Task: estimate the r²SCAN result for a neutral oxygen monovacancy (V_O) in wulfenite (MoO4Pb) (24-atom supercell) (remark: doubtful).
Answer: largest local magnetic moment (spin contribution) 0.707 Bohr magnetons

Q: What does PBE+D3(BJ) give for a neutral antimony-on-sulfur antisite defect (Sb_S) in I2SSb2Se in Pmn21 (24-atom supercell)?
A: The cell spin magnetic moment is 0.941 Bohr magnetons and the largest local magnetic moment (spin contribution) is 0.127 Bohr magnetons.

Task: estimate the GGA-PBE result for the mercury titanium nitride HgTiN2 in P3m1.
Answer: volume 14.7 Å3/atom

Q: What does GGA-PBEsol give for a neutral aluminum monovacancy (V_Al) (4-fold site) in Al4GeO8 in C2/m (26-atom supercell)?
A: The cell spin magnetic moment is 3 Bohr magnetons and the largest local magnetic moment (spin contribution) is 0.545 Bohr magnetons.

Q: What does GGA-PBEsol give for a (100)-oriented t-O2Zr surface (slab thickness = 3.6 Å)?
A: The ionization potential (IP) is 6.14 eV.

Task: estimate the GGA-PBE result for the titanium ruthenium oxide TiRuO4 in P-421m.
Answer: volume 10.7 Å3/atom

Task: estimate the rev-vdW-DF2 result for GePdPt3Si3 in Pm (remark: doubtful: it includes the strain energy of another functional's geometry).
Answer: formation energy per atom -0.54 eV per atom

Q: What does rev-vdW-DF2 give for ordered BiSbS1.5Te0.25Se1.25 in Pm?
A: The formation energy per atom is -0.36 eV per atom.

Task: estimate the DFT-LDA result for ordered MgS0.8Te0.2 in I-4m2.
Answer: calculated Eg (direct) 1.885 eV

Q: What does PET-OMat-S (machine-learned potential) give for As substituting for S in PtSnS in P213 (1 in 8)?
A: The energy of substitution is 0.63 eV.

Q: What does optB88-vdW give for MnP-type PdSi?
A: The density of electronic states g(E) within roughly 0.2 eV on either side of the Fermi level is 0.287 states/eV per atom.

Q: What does GGA-PBEsol give for the (11-20) facet of zinc zirconium oxide ZnZrO3 in R3c (slab thickness = 7.9 Å)?
A: The surface energy per unit area is 1.22 J/m2.

Task: estimate the PET-OMAD-S (machine-learned potential) result for the (110) surface of NaAgCl2 in P4/mmm (11.0 Å film).
Answer: surface energy per unit area 0.16 J/m2

Task: estimate the r²SCAN result for the (100) surface of RbKS3 in Cmc21 (14.7 Å film).
Answer: surface energy per unit area 0.30 J/m2

Measurements on AgBr (Fm-3m) find a volume of 24.07 Å³/atom (diffraction).
Q: What does GGA-PBE give for the silver bromide AgBr in F-43m?
A: The volume is 31.4 Å3/atom.

Q: What does PBE+D3 give for ordered Si0.75Ge0.25O2 in C2 (remark: doubtful: it includes the strain energy of another functional's geometry)?
A: The mixing energy relative to SiO2 and GeO2 in the P41212 structure is 6.568 meV per atom.